Calculated properties

magnesium iron hexahydride (Mg$_2$FeH$_6$) in No. 225 by DFT (r2SCAN) → calculated lowest direct bandgap 2.446 eV
ordered PbTe$_{0.25}$S$_{0.75}$ in No. 221 by DFT-LDA (remark: doubtful: the cell and its end members may not have kept one structure) → PbTe–PbS mixing energy (Fm$\bar{3}$m endmembers as reference) 73.94 meV per atom
TaWMo$_2$ in No. 10 by DFT (PBEsol) → Hill-averaged Poisson ratio 0.305, longitudinal wave speed c$_L$ in a polycrystal 5.492 km s⁻¹, transverse wave speed c$_T$ in a polycrystalline solid 2.910 km s⁻¹, θ$_D$ from the mean sound velocity 385.0 K
hafnium diboride (HfB$_2$) in No. 191, on the lattice of AlB2 by DFT (r2SCAN) → phonon contribution to the basal-plane electrical resistivity at 300 K 2.663 uOhm cm, phonon-limited resistivity along the c axis at 300 K 3.332 uOhm cm, electron-phonon coupling strength λ 0.105, electron mean free path (EMFP) at 300 K 76.00 nm [experimental value: unstrained HfB2 (P6/mmm): resistivity = 10 μΩ cm]
potassium tetrabromopalladate (K$_2$PdBr$_4$) in No. 123, on the lattice of K2PdCl4 by DFT (r2SCAN) → mean nearest-neighbor separation 2.665 Å, mean first-shell distance at the Br site 2.441 Å
cubic antiperovskite Ca$_3$NSb, +3.6% uniaxial strain along [001] by DFT (PBE) → average volume per atom 23.6 Å³ per atom [experimental value: unstrained Ca3NSb (Pm-3m): volume = 22.87 Å³/atom (diffraction)]
ordered Al$_{0.75}$In$_{0.25}$P in No. 215 by DFT (PBEsol) → theoretical density 3.076 g/cm^3, mean nearest-neighbor separation 2.395 Å, length of lattice vector a 5.567 Å, mean interatomic distance between indium and its 4 nearest neighbouring atoms 2.514 Å, mean interatomic distance between aluminum and its 4 nearest neighbouring atoms 2.378 Å
BeHgS$_2$ in No. 156 by DFT (PBEsol) (remark: doubtful) → static dielectric constant 13.2
HfNbC$_2$ in No. 123 by PW91 → density of states N(E) averaged over approximately E$_F$ ± 0.2 eV 0.298 states/eV per atom, average Fermi velocity 7.067 10⁵ m/s
AlIn$_2$N$_2$P in No. 119 by DFT (PBE) (remark: doubtful) → density of states N(E) averaged over approximately E$_F$ ± 0.2 eV 0.040 states/eV per atom
Ti$_2$CGa MAX phase by DFT (PBE) → average volume per atom 13.8 Å³ per atom
zinc-blende indium(III) phosphide in No. 216, +1.5% uniaxial strain along [001], other dimensions held by GW (G0W0@PBE) → calculated electronic band gap 1.17 eV [experimental value: unstrained InP (F-43m): band gap = 1.35 eV (300 K)]